{"compound": "Sc2Ag3Ge3", "space_group": "Amm2", "method": "r2SCAN", "formation enthalpy [eV per atom]": -0.4}
{"compound": "BaAl2ZrO6", "space_group": "C2/c", "method": "r2SCAN", "mean atomic volume [Å3/atom]": 14}
{"compound": "Sc2Au3P4", "space_group": "P4/mmm", "method": "r²SCAN+rVV10", "density [g/cc]": 7.79, "formation energy ΔEcp relative to the most competing phases [meV per atom]": 284, "cohesive energy (E_coh) [eV per atom]": 4.31, "total DOS at the Fermi energy [per eV per atom]": 0.26}
{"compound": "CrO", "space_group": "P42/mmc", "method": "r²SCAN+U", "energy gain of the most stable altermagnetic configuration over the lowest non-altermagnetic one [meV per magnetic atom]": -225.9}
{"compound": "Mg2Sc2O5", "space_group": "C2/m", "method": "r2SCAN", "net magnetic moment μ [Bohr magnetons per atom]": 0.0}
{"compound": "Cs4SiBr3", "space_group": "P-42m", "method": "r2SCAN", "net magnetic moment μ [Bohr magnetons per atom]": 0.0}
{"compound": "Al2VO4", "space_group": "C2/m", "method": "r²SCAN+U", "rigidity modulus [GPa]": 114, "Young's modulus E [GPa]": 289}
{"compound": "CuFeRh2O5", "space_group": "Cmc21", "method": "r²SCAN+U+rVV10", "remark": "the magnetic order is undecided", "largest atomic magnetic moment [μB]": 3.33, "Js [T]": 0.38, "energetic preference for ferromagnetism over the lowest-lying alternative ordering [meV per magnetic atom]": -58}
{"compound": "tin dioxide (SnO2)", "space_group": "I-42d", "method": "r²SCAN+U", "net magnetic moment μ [Bohr magnetons per atom]": 0.0}
{"compound": "YScHfSe5", "space_group": "P3m1", "method": "r²SCAN+rVV10", "formation enthalpy [eV per atom]": -1.8}
{"compound": "Li3FeN2", "space_group": "Cmce", "method": "r2SCAN", "largest atomic magnetic moment [μB]": 3.15, "Js [T]": 0.00, "energetic preference for ferromagnetism over the lowest-lying alternative ordering [meV per magnetic atom]": -679}
{"compound": "InTa3N6", "space_group": "P-31m", "method": "r2SCAN", "mean atomic volume [Å3/atom]": 14}
{"compound": "CoPd7Ga4", "space_group": "P21/m", "method": "r2SCAN", "rigidity modulus [GPa]": 52, "Young's modulus E [GPa]": 140}
{"compound": "Sr2ReO4", "space_group": "I4/mmm", "method": "HSE06", "largest atomic magnetic moment [μB]": 1.27, "Js [T]": 0.00, "energetic preference for ferromagnetism over the lowest-lying alternative ordering [meV per magnetic atom]": -365}
{"compound": "Ba2GeTe2Se2", "space_group": "P21/m", "expt.": "volume 33.13 Å³/atom (diffraction)", "method": "r²SCAN+rVV10", "mean atomic volume [Å3/atom]": 34}
{"compound": "Tl3Co(OH)12", "space_group": "R-3", "method": "r²SCAN+rVV10", "net magnetic moment μ [Bohr magnetons per atom]": 0.0}
{"compound": "Mg3SbN", "space_group": "R-3m", "expt.": "Mg3SbN (Pm-3m): smallest direct gap 1.3 eV (film, 295 K, optical absorption onset)", "method": "r2SCAN", "theoretical band gap Eg [eV]": 1.2}
{"compound": "Zn2GeN2", "space_group": "Pc", "method": "r2SCAN", "density [g/cc]": 6.24, "formation energy ΔEcp relative to the most competing phases [meV per atom]": 52, "cohesive energy (E_coh) [eV per atom]": 3.50, "total DOS at the Fermi energy [per eV per atom]": 0.04}
{"compound": "ErNi2ScO5", "space_group": "P2_1/c", "method": "r²SCAN+U", "mean atomic volume [Å3/atom]": 11}
{"compound": "DyPtAu", "space_group": "P-62m", "method": "r2SCAN", "formation enthalpy [eV per atom]": -1.1}
{"compound": "Ga5C4", "space_group": "P6_3/mmc", "method": "r2SCAN", "net magnetic moment μ [Bohr magnetons per atom]": 0.0}
{"compound": "ZnScInSe4", "space_group": "C2/c", "method": "r²SCAN+rVV10", "formation enthalpy [eV per atom]": -1.2}
{"compound": "CoPtGa2Te6", "space_group": "P2/m", "method": "r²SCAN+rVV10", "density [g/cc]": 7.34, "formation energy ΔEcp relative to the most competing phases [meV per atom]": 21, "cohesive energy (E_coh) [eV per atom]": 3.56, "total DOS at the Fermi energy [per eV per atom]": 0.21}
{"compound": "FeInO3", "space_group": "Pna21", "method": "r2SCAN", "largest atomic magnetic moment [μB]": 3.74, "Js [T]": 0.00, "energetic preference for ferromagnetism over the lowest-lying alternative ordering [meV per magnetic atom]": -184}
{"compound": "Na2BaMgI6", "space_group": "Pc", "method": "r2SCAN", "mean atomic volume [Å3/atom]": 38}
{"compound": "ScZrN", "space_group": "P4/mmm", "method": "r2SCAN", "mean atomic volume [Å3/atom]": 15}
{"compound": "Al2TiTe5", "space_group": "C2/m", "method": "r²SCAN+rVV10", "density [g/cc]": 5.05, "formation energy ΔEcp relative to the most competing phases [meV per atom]": 28, "cohesive energy (E_coh) [eV per atom]": 3.73, "total DOS at the Fermi energy [per eV per atom]": 0.21}
{"compound": "ThZrSe2S2", "space_group": "P2/m", "method": "HSE06", "theoretical minimum direct band gap [eV]": 2.05, "theoretical electronic band gap Eg with SOC included [eV]": 2.00}
{"compound": "NaSrAuHgAs2", "space_group": "Pmma", "method": "PBEsol", "formation enthalpy [eV per atom]": -0.6}
{"compound": "silver aluminate (AgAlO2)", "space_group": "Fmmm", "method": "an optimally tuned hybrid (PBE-based)", "tuned SR EXX fraction [%]": 39.2, "spread Ω of the Wannier function used in the optimal tuning [Å²]": 0.92}
{"compound": "CoRuAs4", "space_group": "P2/m", "method": "r2SCAN", "net magnetic moment μ [Bohr magnetons per atom]": 0.0}
{"compound": "SrInRuO5", "space_group": "Pbam", "method": "r2SCAN", "density [g/cc]": 5.80, "formation energy ΔEcp relative to the most competing phases [meV per atom]": 60, "cohesive energy (E_coh) [eV per atom]": 4.96}